Crystal, Space group, Theory, Volume [Å^3/atom], measured
V2AlO4, Cm, r2SCAN+U, 10.1, V2AlO4 (Fd-3m): volume = 9.82 Å³/atom (diffraction)
Fe3Ag4LiF14, R-3m, DFT-r2SCAN, 13.2, -
Zr3O7, C2/m, r2SCAN+rVV10, 11.9, -
Ga2Se, Pc, r2SCAN+rVV10, 23.2, -